r²SCAN+U predicts that ZrTiVO6 [P21/c] has a volumetric mass density of 5.08 g/cm³ and an energy relative to competing phases of 10 meV atom⁻¹.

r²SCAN+rVV10 gives NbTe2 [P63/mmc] an average volume per atom of 28 Å³ per atom. Experiment gives NbTe2 (C2/m) a volume of 26.20 Å³/atom (diffraction).